First-principles data

formula, symmetry, case, method, result, experiment
CuInS2, P63/mmc, -, MS2, CBM effective mass 0.34 m_e, CuInS2 (I-42d): electron mass = 0.16 m_e
LaScBiAlO6, No. 146, -1.2% strain applied along the [1-100] axis, DFT (PBE), lattice parameter a 5.729 Å; lattice constant c 13.95 Å; D_calc 6.427 g/cm³; mean nearest-neighbor separation 2.043 Å; minimum first-shell distance around Sc 2.102 Å; largest Sc–ligand distance in the first coordination shell 2.227 Å, -
rock salt lithium iodide, -, pressure: 4 GPa, DFT (PBEsol), ε(0) 9.5, LiI (Fm-3m) at ambient pressure: static permittivity = 16.85
AgZn3, P-6m2, +2.4% biaxial strain in the (0001) plane, DFT (PBE), lattice parameter a 2.930 Å; lattice constant c 8.649 Å; D_calc 7.851 g/cm³; mean nearest-neighbor separation 2.728 Å; minimum first-shell distance around Ag 2.780 Å; largest Ag–ligand distance in the first coordination shell 2.930 Å, -